ZnCdSe2 (space group P3m1); Stillinger-Weber (force field); mean atomic volume 25 Å³ per atom
Co8Mo3Ti (space group P-4m2, #115); EAM (force field); mean atomic volume 13 Å³ per atom
CGe3PbSi3 (space group R3m, #160); DFT-PBE; mean atomic volume 21 Å³ per atom
InS (space group Pm-3m); DFT-r2SCAN; mean atomic volume 21 Å³ per atom [experiment: InS (Pnnm): volume = 23.29 Å³/atom (diffraction)]
In2SSe (space group P-6m2, #187); rev-vdW-DF2; mean atomic volume 29 Å³ per atom
CaMg4Y (space group P-6m2, #187), under biaxial strain of +0.8% in the (0001) plane; PET-OMat-S (machine-learned potential); mean atomic volume 27 Å³ per atom
HfMoN2 (space group P-6m2, #187), under biaxial strain of +1.2% in the (11-20) plane; DFT-PBE; mean atomic volume 11 Å³ per atom
GeTa (space group F-43m, #216); DFT-PBEsol; mean atomic volume 24 Å³ per atom
SrCuNiAs2 (space group I-4m2); DFT-r2SCAN; mean atomic volume 18 Å³ per atom
Ba2O6SnZr (space group P4/mmm, #123); DFT-r2SCAN; mean atomic volume 14 Å³ per atom
AlAsBSb (space group R3m, #160), under biaxial strain of +0.75% in the (0001) plane; PBE+D3(BJ); mean atomic volume 21 Å³ per atom
AgI2Rb (space group P-3m1, #164), at p = 1 GPa; PET-MAD-S 1.6 (machine-learned potential); mean atomic volume 36 Å³ per atom